| Compound | Space group | Functional | V/N [Å³/atom] | expt. |
|---|---|---|---|---|
| CsPO3 | P21 | DFT-r2SCAN | 19.9 | - |
| cobalt triantimonide (CoSb3) | Im-3 | DFT-r2SCAN | 23.2 | volume = 23.69 Å³/atom (diffraction) |
| PdBrCl | P-1 | r²SCAN+rVV10 | 24.9 | - |
| V2OI2 | I4/mmm | r²SCAN+rVV10 | 23.3 | - |
| Cs3CuC4 | R-3m | DFT-r2SCAN | 30.3 | - |
| PbZr2O6 (lead zirconium oxide) | P2_1/c | DFT-r2SCAN | 12.7 | - |
| Ta2NiTe3 (tantalum nickel telluride) | P2_1/m | r²SCAN+rVV10 | 24.5 | - |
| Hf(TeO3)2 | P2_1/c | DFT-PBE | 19.1 | - |
| Cr-Pt-Al compound Cr2Pt5Al | P4/mmm | DFT-PBE | 14.9 | - |
| Ca3Co2O6 (calcium cobalt oxide) | C2/c | r²SCAN+U | 11.2 | - |
| Eu4N3Cl | R-3m | DFT-r2SCAN | 18.5 | - |
| K2PtAs2 (potassium platinum arsenide) | Cmcm | DFT-PBE | 29.1 | - |